Simulation summary

With GGA-PBEsol, we obtain for lonsdaleite germanium a volume per atom of 22.9 Å^3/atom. In the lab, Ge (Fd-3m) shows a volume of 22.63 Å³/atom (diffraction).
With r²SCAN, we obtain for NiTiSi (#189) a volume per atom of 13.0 Å^3/atom. Measurements on NiTiSi (Pnma) find a volume of 13.19 Å³/atom (diffraction).
With PBE+D3(BJ), we obtain for ReWSe4 (#8) a volume per atom of 19.7 Å^3/atom.
Calculations on Na3BSe3 (C2/c) with PET-OMat-S (machine-learned potential) yield a volume per atom of 24.4 Å^3/atom.